Fe2CoNi9 (space group P4/mmm) was studied in MEAM (force field) (remark: without LO-TO splitting), where its highest optical phonon frequency at Γ equals 308 cm⁻¹.
When AlFe2Ti (Fm-3m) is measured, a = 5.881 Å (polycrystal, Guinier X-ray powder diffraction). Heusler AlFe2Ti was studied in PBEsol, where its crystallographic density D_x equals 6.496 g/cc, its average nearest-neighbor distance equals 2.493 Å, its cell length a equals 5.756 Å and its average of the 8 shortest interatomic distances from the Fe site equals 2.493 Å.
Within PBEsol, tetragonal Ta-Mo-W compound Ta4Mo3W (space group P4/mmm) is found to have a theoretical E_g of 0.0 eV.
tetragonal SSe3Sn5Te (space group I4mm) (-1% uniaxial strain along [001]) was studied in HSE06 (remark: doubtful: the gap is so narrow that the bands may be crossed or inverted), where its theoretical E_g equals 0.1 eV.
Within HSE06, cubic Ir-Zn compound Ir7Zn (space group Fm-3m) (remark: without LO-TO splitting) is found to have a highest optical phonon frequency at Γ of 214 cm⁻¹.
Within Stillinger-Weber (force field), Hg4Zn2SeTe5 (space group Cm) (remark: without LO-TO splitting) is found to have a highest optical phonon frequency at Γ of 286 cm⁻¹.
Within AM05+U, tetragonal americium dioxide (AmO2) (space group I4_1/amd) is found to have a total magnetic moment per atom of 1.7 μ_B/atom.
Sc4RuNi2Zn (space group R-3m) was studied in PBEsol, where its Voigt–Reuss–Hill shear modulus equals 52.70 GPa, its E_Hill equals 137.1 GPa, its elastic tensor component C11 equals 185.7 GPa, its elastic tensor component C12 equals 85.25 GPa, its elastic tensor component C13 equals 76.15 GPa and its elastic tensor component C33 equals 187.9 GPa.
Within PBEsol, tetragonal Sc-Mn-Al compound ScMn2Al5 (space group I4/mmm) (+0.8% biaxial strain in the (001) plane) is found to have a total magnetic moment per atom of 0.0 μ_B/atom.
Within MACE-MPA-0 (machine-learned potential), rhombohedral AlO3Sb (space group R3m) is found to have an E_form of -2.2 eV per atom.
orthorhombic scandium hafnium gold silicide (ScHfAu4Si2) (space group Amm2) (-2.4% biaxial strain in the (001) plane, other dimensions held) was studied in SevenNet-l3i5 (machine-learned potential), where its strain energy E_s equals 20.94 meV per atom and its mean biaxial stress (tension positive) equals -8.416 GPa.
Within PBEsol, tetragonal AsCsNa2Se4 (space group I-42m) (remark: without LO-TO splitting) is found to have a highest optical phonon frequency at Γ of 286 cm⁻¹.